DFT results

Pb$_4$SnS$_3$Se$_2$ (space group I4/mmm) was studied in HSE06, where its strong optical absorption onset E$_{onset}$ at 10 μm⁻¹ equals 1.665 eV, its R(589 nm) equals 45.66 %, its real part of the complex refractive index at 589 nm equals 4.854, its k (589 nm) equals 1.208, its real part of the complex refractive index at 193 nm equals 0.857 and its k (193 nm) equals 1.735.
NbTa$_5$Mo$_6$ (space group Immm) (+3.6% shear strain between [001] and [010]) was studied in HSE06, where its N(E) within ~0.4 eV of E$_F$ equals 0.625 states/eV per atom.
TeBi$_2$ (space group P$\bar{3}$m1) (at 1 GPa) was studied in PET-MAD-S 1.6+D3(BJ) (machine-learned potential), where its average volume per atom equals 34 Å3/atom.
Within DD-PBE0, NaCdF$_3$ (space group R3c) is found to have a calculated smallest direct gap of 8.327 eV and a median energy of optical transitions of 18.10 eV.
Within PBEsol, MnFe$_2$Co$_4$Pt$_2$ (space group P3m1) (-1% biaxial strain in the (0001) plane) is found to have a magnetic moment of 1.4 μB/atom.
Within HSE06+D3(BJ), C$_{38}$H$_{22}$ (space group P2$_1$/c) (at 2 GPa) (remark: doubtful: the cell isn't fully relaxed) is found to have a calculated smallest direct gap of 1.918 eV and a hole effective mass (harmonic mean over directions) of 2.485 m0.
Within r2SCAN, Al$_7$P$_6$Sb (space group Cm) (-0.75% uniaxial strain along [010]) is found to have a first-shell P bond distance (max.) of 2.396 Å and an average strain perpendicular to the loading direction of 0.183 %.
Pt$_4$CoCuAl$_6$ (space group I4/mmm) (+0.5% biaxial strain in the (001) plane) was studied in TASK, where its N(E) within ~0.4 eV of E$_F$ equals 0.307 states/eV per atom.
Ti$_2$CrGa$_2$ (space group P4/mbm) was studied in PBEsol, where its magnetic moment equals 0.2 μB/atom.
Ruddlesden-Popper barium orthostannate (+3% shear strain between [110] and [001]) was studied in DSH (remark: doubtful: differences from other cells or methods may come from unequal k-meshes, smearings or other settings), where its calculated bandgap energy equals 5.6 eV.
Within vdW-DF-cx, KLaSn$_2$O$_6$ (space group P4/mmm) is found to have a VRH shear modulus G of 84.39 GPa, a modulus of elasticity (Hill average) of 212.8 GPa, an elastic constant C$_{11}$ of 286.0 GPa, an elastic constant C$_{12}$ of 69.31 GPa and an elastic constant C$_{13}$ of 83.03 GPa.
Within PBEsol+D3(BJ), Ga$_4$Al$_4$P$_5$As$_3$ (space group Pmm2) is found to have a strong optical absorption onset E$_{onset}$ at 10 μm⁻¹ of 2.582 eV, a R(589 nm) of 33.69 %, a real part of the complex refractive index at 589 nm of 3.764, a k (589 nm) of 0.100, a real part of the complex refractive index at 193 nm of 1.215 and a k (193 nm) of 2.810.
Within LDA, C$_{14}$H$_{14}$Cl$_2$HgN$_2$O (space group P$\bar{1}$) (remark: doubtful) is found to have a m$_e$* of 2.88 m0.
VRh (space group P4/mmm) was studied in PBEsol, where its D$_{calc}$ equals 9.691 g/cc, its mean nearest-neighbour distance equals 2.630 Å, its lattice parameter a equals 2.698 Å, its c equals 3.621 Å and its mean Rh-site bond distance (CN = 12) equals 2.653 Å. Experimentally, it has a = 2.749, c = 3.595 Å (diffraction).
Within HSE06, Sc$_2$OsPd (space group P4/mmm) (on the lattice of Sc2OsNi) is found to have an elastic constant C$_{33}$ of 298.4 GPa, an elastic constant C$_{44}$ of 72.94 GPa, a ν$_{VRH}$ of 0.301, a longitudinal wave velocity of the polycrystalline aggregate of 5.451 km/s, a polycrystalline shear wave velocity of 2.908 km/s and a Debye temperature from elastic constants of 382.9 K.
Within PET-MAD-S 1.6 (machine-learned potential), Y$_2$ZnIn (space group P4/mmm) (remark: without LO-TO splitting) is found to have a highest phonon wavenumber at q = 0 (without LO–TO splitting) of 152 cm^-1.
Sr$_2$BiTaO$_6$ (space group Fm$\bar{3}$m) was studied in TPSS, where its average volume per atom equals 16 Å3/atom.
Within DD-r²SCANH, BeCd$_4$Se$_5$ (space group I$\bar{4}$) is found to have a calculated bandgap energy of 2.2 eV.
C$_{12}$H$_8$Br$_2$CuN$_4$ (space group P$\bar{1}$) was studied in r²SCAN+D3(BJ), where its highest spin moment of any atom equals 0.567 μ_B.
Within r2SCAN, TiNi$_2$Si$_6$ (space group Immm) (-2% biaxial strain in the (010) plane) is found to have a N(E) within ~0.2 eV of E$_F$ of 0.365 states/eV per atom, a strain energy per atom of 7.761 meV per atom and a ⟨σ$_∥$⟩ (tension positive) of -4.733 GPa.
Within MACE-MPA-0 (machine-learned potential), MnFe$_2$PtNi$_2$ (space group P4mm) is found to have an elastic constant C$_{44}$ of 118.4 GPa, a ν$_{VRH}$ of 0.295, a longitudinal wave velocity of the polycrystalline aggregate of 5.114 km/s, a polycrystalline shear wave velocity of 2.758 km/s and a Debye temperature from elastic constants of 392.6 K.
Sn$_7$S$_6$Se (space group R$\bar{3}$) (on the lattice of Pb7S6Se) was studied in HSE06, where its calculated bandgap energy equals 0.3 eV.
Nb5Si3 (space group I4/mcm) (at 4 GPa) was studied in HSE06, where its average volume per atom equals 16 Å3/atom. When Nb5Si3 (I4/mcm) at ambient pressure is measured, the volume is 15.91 Å³/atom (diffraction).
Within r2SCAN, NbMoCr$_3$C$_2$ (space group Cm) (-1% uniaxial strain along [001]) is found to have a lattice parameter a of 8.553 Å, a lattice parameter b of 2.930 Å, a c of 6.569 Å, a D$_{calc}$ of 8.188 g/cc, a mean nearest-neighbour distance of 2.128 Å and a shortest Cr–neighbor distance in the first coordination shell of 2.035 Å.